Formula	Space group	System	experiment	Theory	Remark	Result
NaYCd2S4	P-3m1, #164	temperature: 300	-	r²SCAN	-	κL along the highest-κ direction at 300 K (r2SCAN, BTE) 4.48 W m⁻¹ K⁻¹; direction-averaged phonon thermal conductivity of the isotopically pure crystal at 300 K from the Boltzmann transport equation with r2SCAN 3.68 W m⁻¹ K⁻¹; τ_4ph⁻¹/τ_tot⁻¹ for heat-carrying modes (r2SCAN-BTE, T = 300 K) 9.9 %; κ-weighted median phonon MFP (r2SCAN, BTE, 300 K) 22.0 nm; lattice thermal conductivity κa at 300 K from r2SCAN BTE calculations 4.48 W m⁻¹ K⁻¹; κph(300 K) parallel to b from the Peierls–Boltzmann equation at the r²SCAN level 4.48 W m⁻¹ K⁻¹
Mg3Be2N3F	P21/m	-	-	HSE06	-	static dielectric constant 14.6
Zn3Be2Te5	C2, #5	-	Zn3Be2Te5 (alloy, F-43m): smallest direct gap = 2.97 eV (film, doped, 295 K, optical absorption edge)	HSE06	-	calculated energy gap 2.79 eV
CsTlCu2O2	P-4m2, #115	-	-	r2SCAN+U	-	shear modulus μ 6 GPa; elastic modulus 16 GPa
LiMgGa10O16	C2221, #20	-	-	r²SCAN	-	bulk elastic modulus 192 GPa
Ba2Nb5V3O12	Cmmm, #65	double counting: fixed, kelvin: 600	-	r2SCAN+DMFT at 600 K with a fixed double counting, paramagnetic	-	band gap of the paramagnetic state from DMFT 0.0 eV
Po2Te3 (10-10) surface	P3121, #152	-	-	PBEsol	-	VBM depth below vacuum 4.68 eV
MgWO4	C2/m, #12	-	-	G₀W₀@r2SCAN, before the exciton	-	calculated G₀W₀ quasiparticle gap (excitonic effects neglected) 4.88 eV
cristobalite-type BAsO4	-	temperature: 300	-	Boltzmann equation in PET-MAD, on a structure that the potential relaxed and DFT didn't	-	direction-averaged lattice thermal conductivity at 300 K from the phonon BTE with a machine-learning interatomic potential 41.60 W m⁻¹ K⁻¹; maximum directional lattice thermal conductivity κ_lat at T = 300 K (BTE with MLIP force constants) 43.92 W m⁻¹ K⁻¹; lowest directional lattice thermal conductivity at 300 K from the Boltzmann transport equation with a machine-learning interatomic potential 36.94 W m⁻¹ K⁻¹; ratio of κL along the most conductive direction to that along the least conductive at 300 K (Boltzmann transport, ML interatomic potential) 1.19; average isotopically pure lattice thermal conductivity at 300 K (BTE, machine-learning potential) 41.72 W m⁻¹ K⁻¹; mode-averaged relative phonon linewidth ⟨Γ/ω⟩ (MLFF + BTE, 300 K) 0.70 %
MgSnAsP	I212121, #24	-	-	r²SCAN	-	net spin moment 0.00 μB/atom
Ti2TaWC4	P2/m	-	-	r²SCAN	-	shear modulus μ 222 GPa; elastic modulus 537 GPa
CaFeH3	Pm-3m, #221	-	-	r²SCAN	-	maximum local magnetic moment 0.91 Bohr magnetons; magnetization 0.27 T; spin polarization ratio at the Fermi energy (absolute value) 75 %; energy change from FM to the most stable non-FM ordering 128 meV per magnetic atom
KDy2CuO4	P2/m, #10	-	-	r2SCAN+U	4f moments left out	net spin moment 0.00 μB/atom
BaThIr4Ge4	P4/mmm, #123	-	-	r²SCAN	-	calculated energy gap 0.00 eV
Heusler Co2FeSi	-	-	-	r²SCAN	-	bulk elastic modulus 227 GPa
BeZn3Al4Sb4Te4	Pm, #6	-	-	HSE06	-	calculated energy gap 1.80 eV
AuGaSe2	Ibam, #72	temperature: 600, bands: hse06, carriers: holes, doping: 19	-	strained cells' levels (r2SCAN, without spin-orbit coupling)	-	deformation potential constant for holes 4.2 eV
Pb2Se5	C2, #5	-	-	DD-r2SCANH with spin-orbit coupling	-	calculated energy gap 1.15 eV
Bi2GeO5 (1 1 0) surface	Cmc21, #36	-	-	PBEsol	-	surface energy γ 0.83 J/m²
CdI	P-3m1, #164	-	-	DD-RSH-CAM with spin-orbit coupling	-	calculated DD-RSH-CAM direct–fundamental gap difference Eg,dir − Eg 0.00 eV
Li2EuHfF8	I-4, #82	-	-	r²SCAN	the magnetic order is undecided	net spin moment 0.58 μB/atom
C8H8Br	C222, #21	-	-	r²SCAN	-	width of the transparency window above the lowest plasmon 3.29 eV; hyperbolic bandwidth 3.76 eV; C* value in CIELAB colour space 7; CIE L* 84; CIE a* -2; yellowness (b*) 7
ThNiSn	Pnma, #62	-	-	r²SCAN	-	net spin moment 0.00 μB/atom
Li2BeBCN	P-6m2	-	-	TASK	-	calculated energy gap 1.45 eV
In2SbTe	R-3m, #166	-	-	r²SCAN	-	cell volume per atom 29.0 Å^3/atom
GaAlSe3	Pnma, #62	-	-	r2SCAN+rVV10	-	net spin moment 0.00 μB/atom
K4NbO4	P-421c, #114	-	-	r²SCAN	-	density ρ 2.33 g/cm³; energy relative to competing phases 140 meV atom⁻¹; energy of cohesion 4.34 eV per atom; electronic DOS g(EF) 0.17 per eV per atom
AlBS3	Cmc21, #36	-	-	HSE06+D3	-	cell volume per atom 16.6 Å^3/atom
Zr4O5N2	I4cm, #108	-	-	r²SCAN	-	bulk elastic modulus 228 GPa
Na7Sr8Mg9	R-3m, #166	-	-	r²SCAN	-	net spin moment 0.00 μB/atom
LuTaP2 (10-11) surface	P63/mmc, #194	-	-	r²SCAN	-	surface energy γ 1.50 J/m²
BaZn2Se3	Pmn21, #31	-	-	r2SCAN+rVV10	-	calculated energy gap 1.90 eV